First-principles data

We ran TASK on tetragonal BeZnTe₂ (P4̄m2) (uniaxial [110] strain of +1.6%, laterally clamped) and found that its calculated Eg is 2.7 eV.
We ran revTPSS on tetragonal Rb₂CaMgSb₂ (P4̄m2) and found that its calculated minimum direct band gap is 1.422 eV.
We ran DFT-PBEsol on monoclinic SrSnHgO₂I₂ (Cm) (remark: doubtful) and found that its average electron effective mass is 0.57 m_0.
When tetragonal LaRu₂Ge₂ (I4/mmm) is calculated with DFT-r2SCAN, the V/N is 19 A^3/atom.
We ran PET-OMat-S (machine-learned potential) on Sc2InYN4 (P2/m) (remark: without LO-TO splitting) and found that its ω_max(Γ) is 593 cm^-1.
We ran PET-MAD-S 1.6 (machine-learned potential) on orthorhombic Fr₄AuBr₃ (Cmmm) and found that its bulk elastic modulus is 12 GPa.
When rhombohedral TaIrNiAl (R3m) is calculated with DFT-PBEsol, the V/N is 14 A^3/atom.
We ran DFT-r2SCAN on BaSrAuSb (F-43m) (remark: without LO-TO splitting) and found that its ω_max(Γ) is 104 cm^-1.
We ran DFT-r2SCAN on Cr2WNi9 (P-3m1) and found that its enthalpy of formation is 0.0 eV/atom.
We ran vdW-DF-cx on YBC (P-6m2) (remark: doubtful: it includes the strain energy of another functional's geometry) and found that its formation energy referenced to the P6/mmm phases of YB₂ and YC₂ is -145.4 meV/atom.
We ran PET-OMAD-S (machine-learned potential) on trigonal Ba₃Al₂MoO₉ (P3̄m1) (under 6 GPa pressure) (remark: without LO-TO splitting) and found that its ω_max(Γ) is 754 cm^-1.
We ran mTASK on trigonal Ga₂AlN₂P (P3m1) (-1% (112̄0) biaxial strain) and found that its calculated Eg is 0.0 eV.
We ran SOGGA on tetragonal lithium nitridoborate (P4₂/mnm) (under 15 GPa pressure) and found that its min. optical phonon freq. at Γ (imag. as negative) is 101.0 cm^-1.
Measurements on unstrained LiTaO3 (R3c) find a volume of 10.56 Å³/atom (diffraction). We ran vdW-DF-cx on ferroelectric lithium metatantalate (R3c) (+1.5% (0001) biaxial strain) and found that its V/N is 11 A^3/atom.
When trigonal MgZnO₂ (P3̄m1) (under 10 GPa pressure) is calculated with DFT-r2SCAN, the cell parameter a is 2.945 angstrom, the length of lattice vector c is 14.45 angstrom, the crystal density is 5.583 g cm⁻³, the ⟨dNN⟩ is 2.078 angstrom, the minimum distance from O to its nearest neighbors is 2.057 angstrom and the d_max from O to its first coordination shell is 2.106 angstrom.
When cubic PtGeSi (F4̄3m) is calculated with PBEsol+SOC, the near-Fermi-level density of states (DOS, window half-width ≈ 0.2 eV) is 0.459 states/eV per atom.
When rhombohedral Ga₃AlN₃P (R3m) is calculated with PET-OMat-S (machine-learned potential) (remark: without LO-TO splitting), the ω_max(Γ) is 571 cm^-1.
We ran PET-OMAD-S+D3(BJ) (machine-learned potential) on 3R-tungsten disulphide (ε_[11̄00] = +1.2%, uniaxial) and found that its strain energy is 1.605 meV/atom and its uniaxial stress (+ tensile, − compressive) is 2.739 GPa.
We ran HISS on hexagonal Pd2Ge (P-62m) and found that its V/N is 15 A^3/atom.
We ran r2SCAN-L on trigonal LaAl₂Si₂ (P3̄m1) (+2% (0001) biaxial strain) and found that its calculated Eg is 0.0 eV.
We ran PBEsol+D3 on monoclinic NaSr₂LaSe₄ (P2/m) and found that its hole effective mass (harmonic mean over directions) is 0.625 m_0.
When rhombohedral NaAsTe₂ (R3̄m) is calculated with PET-OMat-S (machine-learned potential), the enthalpy of formation is -0.4 eV/atom.
We ran DFT-PBEsol on tetragonal SrRuP (P4/nmm) (-2.4% biaxial strain parallel to (001), zero out-of-plane strain) and found that its min. optical phonon freq. at Γ (imag. as negative) is 90.26 cm^-1.
We ran DFT-r2SCAN on monoclinic Sr₂As₂O₂S₃ (C2/m) (remark: doubtful) and found that its average electron effective mass is 0.40 m_0.
When SrCaAgAs (F-43m) is calculated with r2SCAN0 (remark: doubtful: the step to a band edge, which was taken from another method's bands, may not hold here), the calculated Eg is 0.7 eV.
Experiment gives SrZnO2 (Pnma) a volume of 13.90 Å³/atom (diffraction). We ran DFT-HSE06 on orthorhombic strontium zincate (Cmcm) and found that its V/N is 14 A^3/atom.
We ran DFT-r2SCAN on orthorhombic Pt₂CuIn (Pmmm) and found that its enthalpy of formation is -0.4 eV/atom.
We ran optPBE-vdW on rhombohedral Ba₄N₂HCl (R3̄m) (remark: without LO-TO splitting) and found that its ω_max(Γ) is 725 cm^-1.
We ran SevenNet-l3i5+D3(BJ) (machine-learned potential) on cubic LiAg₃HfSe₄ (P4̄3m) and found that its VRH shear modulus G is 10.16 GPa, its E_Hill is 27.58 GPa, its stiffness matrix element C11 is 50.04 GPa, its stiffness matrix element C12 is 23.36 GPa, its stiffness matrix element C44 is 8.46 GPa and its Poisson's ratio νH in the Hill approximation is 0.357.
When rhombohedral MgSnTe₂ (R3̄m) (under 0.5 GPa pressure) is calculated with DFT-PBEsol (remark: without LO-TO splitting), the ω_max(Γ) is 248 cm^-1.
We ran r2SCAN+D4 on triclinic CaMg₃As₂N₆ (P1) and found that its direction-averaged optical dielectric constant is 4.513 and its static refractive index n(0) averaged over directions is 2.124.
We ran rSCAN on MgSc2Al (Fm-3m) and found that its V/N is 21 A^3/atom.